First-principles data

WRu$_{2}$Zn (space group P4/mmm, No. 123)
functional: r2SCAN+D3(BJ)-ATM+SOC
ΔE$_{f}$: -0.11 eV/atom

PbSb2O6-type CaSb2O6 (space group P-31m), -4.5% biaxial strain in the (0001) plane
functional: DFT-PBEsol
remark: without LO-TO splitting
highest optical phonon frequency at Γ: 672 cm⁻¹

Mg3BN3 (space group P4/mmm)
functional: DFT (LDA)
calculated E$_{g}$ (direct): 0.498 eV

Sr$_{2}$MnO$_{2}$Cl$_{2}$ (space group I4/mmm, No. 139), -1.6% [001] uniaxial strain
functional: DFT (LDA)
electronic DOS in a window of about ±0.2 eV centered on the Fermi energy: 0.337 states/eV per atom
spin polarisation near the Fermi level: -73.64 %
maximum local spin moment: 3.860 μB

Ba2Mn3As2O2 (space group I-4m2)
functional: DFT-PBEsol
frequency of the lowest Γ-point optical mode (negative values denote imaginary frequencies): 81.60 cm⁻¹

Mg3ZnSn2O8 (space group P-3m1)
functional: DFT (r2SCAN)
ΔE$_{f}$: -2.06 eV/atom

LiBeAs (space group P4/nmm), -3% biaxial strain in the (100) plane
functional: HSE06@PBE
calculated energy gap: 1.34 eV

Au$_{2}$CdGeSe$_{2}$Te$_{2}$ (space group Fmm2, No. 42), at the lattice parameters of Ag$_{2}$CdGeSe$_{2}$Te$_{2}$
functional: DFT (LDA)
electronic DOS in a window of about ±0.2 eV centered on the Fermi energy: 0.163 states/eV per atom

Sb$_{2}$InGaS$_{6}$ (space group R3, No. 146)
functional: SCAN+rVV10
ΔE$_{f}$: -0.45 eV/atom

TaCu$_{3}$ (space group P4/mmm, No. 123)
functional: DFT (r2SCAN)
atomic volume: 13.2 A^3/atom

HgZn3TeSe3 (space group Pm)
functional: DFT-PBEsol
Hill shear modulus: 23.15 GPa
Young's modulus E in the Hill approximation: 61.17 GPa
Hill-averaged Poisson ratio: 0.321
polycrystalline P-wave velocity: 3.739 km/s
speed of sound (shear waves, polycrystal): 1.919 km/s

Sn$_{2}$Au$_{4}$SbBi (space group I4/mmm, No. 139)
functional: DFT-PBEsol
ΔE$_{f}$: -0.08 eV/atom

TiNiZnIn (space group F-43m, No. 216)
functional: DFT-PBEsol
ΔE$_{f}$: -0.23 eV/atom

wurtzite magnesium telluride (space group P6$_{3}$mc, No. 186), at p = 4 GPa
functional: DFT (r2SCAN)
atomic volume: 30.9 A^3/atom
lab value: MgTe (P63mc) at ambient pressure: volume = 33.00 Å³/atom (diffraction)

CaCu$_{2}$Sn$_{2}$ (space group C2/m, No. 12)
functional: hybrid DFT (HSE06)
frequency of the lowest Γ-point optical mode (negative values denote imaginary frequencies): 97.26 cm⁻¹

Ca$_{3}$Ag$_{2}$Ge (space group P4/mmm, No. 123)
functional: hybrid DFT (HSE06)
electronic DOS in a window of about ±0.2 eV centered on the Fermi energy: 0.412 states/eV per atom

zinc-blende ZnTe
functional: GLLB-SC
calculated energy gap: 1.96 eV
lab value: band gap = 2.26 eV (bulk)

NaCl-type zinc monosulfide
functional: PET-MAD-S 1.6 (machine-learned potential)
atomic volume: 16.2 A^3/atom
lab value: ZnS (8-layer polytype, P63mc): volume = 19.71 Å³/atom (diffraction)

InGaAl2Sb4 (space group P-4m2, no. 115)
functional: PET-MAD-S 1.6 (machine-learned potential)
incompressibility: 48 GPa

chalcopyrite silver thioaluminate
functional: PET-OMAD-S (machine-learned potential)
incompressibility: 71 GPa

TaNb3C3 (space group R3m)
functional: hybrid DFT (HSE06)
electronic DOS in a window of about ±0.2 eV centered on the Fermi energy: 0.153 states/eV per atom

Rb$_{2}$KTlI$_{4}$ (space group P2/m, No. 10), -1.2% [100] uniaxial strain
functional: hybrid DFT (HSE06)
calculated E$_{g}$ (direct): 4.299 eV

HfSn$_{2}$GeO$_{8}$ (space group Cmmm, No. 65)
functional: DFT-PBEsol
m$_{h}$* (harmonic average over directions): 1.641 m_e
Hill shear modulus: 100.6 GPa
Young's modulus E in the Hill approximation: 259.7 GPa
Hill-averaged Poisson ratio: 0.291
polycrystalline P-wave velocity: 6.791 km/s

Zn6TiO8 (space group Fm-3m), +1.5% uniaxial strain along [111], other dimensions held
functional: DFT (r2SCAN)
total (electronic + ionic) dielectric constant: 28.3